Computed values

zincblende boron nitride, +1% (001) biaxial strain | GFN1-xTB (tight binding) (remark: without LO-TO splitting) | highest Γ-point phonon frequency 996 1/cm [observed: unstrained BN (zinc blende, F-43m): highest zone-centre phonon 1055 cm⁻¹ (UV Raman)]
cubic elemental rubidium (space group No. 229) | DFT-PBEsol | mass per unit volume 1.640 g/cm^3 | mean nearest-neighbor separation 4.826 Å | cell parameter a 5.573 Å | average distance from the Rb site to its 8 nearest neighbors 4.826 Å [observed: density 1.53 g/cm³ (bc cubic, 293 K), a = 5.63 Å (bcc)]
rhombohedral InAlO3 (space group No. 167) | DFT-PBEsol | second-order elastic constant C13 95.45 GPa | second-order elastic constant C33 304.3 GPa | second-order elastic constant C44 93.04 GPa | Poisson's ratio (Hill) 0.328 | polycrystalline longitudinal sound velocity 6.865 km/s | isotropic aggregate VS 3.471 km/s
cubic Pb2ZrNbO6 (space group No. 225), +0.8% (001) biaxial strain | DFT-PBEsol | mass per unit volume 8.331 g/cm^3 | mean nearest-neighbor separation 2.192 Å | shortest Zr–X distance (X in the first shell) 2.079 Å | first-shell Zr bond distance (max.) 2.107 Å | strain along the (001) plane normal -0.485 %
tetragonal ordered Zr0.5Ti0.5S2 (space group No. 119) | DFT-PBEsol | mass per unit volume 3.507 g/cm^3 | mean nearest-neighbor separation 2.425 Å | cell parameter a 4.932 Å | lattice constant c 10.41 Å | average distance from the S site to its 3 nearest neighbors 2.465 Å
cubic V3Cu3C (space group No. 227) | DFT-PBE | E_f -0.12 eV/atom
rhombohedral ordered Ge0.125Si0.875C (space group No. 160), under uniaxial strain of -1% in the [0001] direction | PET-OMat-S+D3(BJ) (machine-learned potential) | cell volume per atom 10.4 Å³ per atom
gamma-TiCu (space group P4/nmm), -1% uniaxial strain along [001] | EAM (force field) | cell volume per atom 14.8 Å³ per atom [observed: unstrained TiCu (P4/nmm): volume 14.22 Å³/atom (diffraction)]
trigonal platinum disulphide (space group No. 164), under uniaxial strain of -0.8% in the [1-100] direction | PBE0 | calculated minimum vertical band gap 1.992 eV
monoclinic InGaAlP3 (space group No. 8) | PET-OMat-S+D3(BJ) (machine-learned potential) | G_VRH 40.63 GPa | Young's modulus E in the Hill approximation 103.7 GPa
orthorhombic ordered Hf0.25Ti0.75O2 (space group No. 65), under uniaxial strain of +2% in the [100] direction | DFT-PBEsol (remark: doubtful) | average electron effective mass 0.88 m₀
orthorhombic lead zirconate titanate 50/50 (space group No. 38), under uniaxial strain of +1% in the [100] direction | SevenNet-l3i5 (machine-learned potential) | cell volume per atom 14.4 Å³ per atom